Computed values

V2Te3 (R-3)
functional: PET-OMat-S (machine-learned potential)
remark: without LO-TO splitting
highest Γ-point phonon frequency: 221 cm^-1

Co2Cu (P4/mmm)
functional: DFT (PBE)
remark: without LO-TO splitting
highest Γ-point phonon frequency: 320 cm^-1

cubic ZrN (#225), cell parameters taken from TiN
functional: PET-OMat-S (machine-learned potential)
remark: without LO-TO splitting
highest Γ-point phonon frequency: 678 cm^-1

rhombohedral ScGa5Al2O12 (#146)
functional: MACE-MPA-0 (machine-learned potential)
remark: without LO-TO splitting
highest Γ-point phonon frequency: 684 cm^-1

alpha-Sn (Fd-3m), -1.5% biaxial strain in the (001) plane
functional: DFT (r2SCAN)
remark: without LO-TO splitting
highest Γ-point phonon frequency: 193 cm^-1
observed: Sn (alpha (diamond cubic), Fd-3m): highest zone-centre phonon = 196.7 cm⁻¹ (film, 300 K, Raman mapping)

tetragonal GeBiSbTe4 (#119)
functional: PET-OMat-S (machine-learned potential)
remark: without LO-TO splitting
highest Γ-point phonon frequency: 108 cm^-1

hexagonal Sb3NTe3 (#189)
functional: DFT (PBE)
remark: without LO-TO splitting
highest Γ-point phonon frequency: 614 cm^-1

tetragonal MnAu2 (#139)
functional: DFT (PBEsol)
remark: without LO-TO splitting
highest Γ-point phonon frequency: 191 cm^-1

tetragonal RhCuAl2 (#123), cell parameters taken from NiCuAl2
functional: DFT (PBEsol)
remark: without LO-TO splitting
highest Γ-point phonon frequency: 412 cm^-1

orthorhombic ordered Hf0.5Ti0.5N (#59)
functional: PET-MAD-S 1.6 (machine-learned potential)
remark: without LO-TO splitting
highest Γ-point phonon frequency: 574 cm^-1

CsCl-type AlRu
functional: PET-OMat-S (machine-learned potential)
remark: without LO-TO splitting
highest Γ-point phonon frequency: 305 cm^-1

monoclinic ordered Sn0.375Si0.625 (#6)
functional: GFN1-xTB (tight binding)
remark: without LO-TO splitting
highest Γ-point phonon frequency: 482 cm^-1